Simulation summary

We ran GFN1-xTB (tight binding) on CoNiSi4 in R-3m (+2% biaxial strain in the (0001) plane) and found that its volume per atom is 14 Å3/atom.
We ran PBE on δ-AuSn and found that its volume per atom is 24 Å3/atom. As measured, it has a volume of 22.35 Å³/atom (diffraction).